Calculated properties

thallium(I) oxide (Tl2O) (R-3m) by r2SCAN+rVV10 -> ΔH_f -0.7 eV/atom [measured: formation enthalpy = -167 kJ/mol (298 K, Kubaschewski thermochemical tables)]
strontium tetraphosphate (Sr3P4O13) (P-1) by DFT (r2SCAN) -> ΔH_f -2.9 eV/atom
W3CrS8 (P-6m2) by r2SCAN+rVV10 -> ΔH_f -0.9 eV/atom
VZrO4 (C2/m) by r2SCAN+U -> ΔH_f -3.1 eV/atom
strontium metaborate (SrB2O4) (P21/c) by DFT (r2SCAN) -> ΔH_f -2.9 eV/atom
La5Pt2O12 (C2/m) by DFT (r2SCAN) -> ΔH_f -2.7 eV/atom
Cr3Al2CuSe8 (R3m) by DFT (r2SCAN) -> ΔH_f -0.9 eV/atom
CaLiN (Pnma) by DFT (r2SCAN) -> ΔH_f -0.8 eV/atom [measured: formation enthalpy = -217 kJ/mol (powder, high-temperature oxide melt drop solution calorimetry)]
Al10Si2O19 (Pm) by DFT (r2SCAN) -> ΔH_f -3.2 eV/atom
InScS3 (P21/m) by r2SCAN+rVV10 -> ΔH_f -1.4 eV/atom
GaMnNd3S7 (P63) by DFT (r2SCAN) -> ΔH_f -1.9 eV/atom
LaVO4 (P21/c) by DFT (r2SCAN) -> ΔH_f -3.3 eV/atom
layered RhLiO2 by DFT (r2SCAN) -> ΔH_f -1.4 eV/atom
SnHgCu2Te2S2 (C2) by r2SCAN+rVV10 -> ΔH_f -0.3 eV/atom
orthorhombic AlFeO3 by r2SCAN+U -> ΔH_f -2.5 eV/atom
BiNdBa2O6 (C2/m) by DFT (r2SCAN) -> ΔH_f -2.6 eV/atom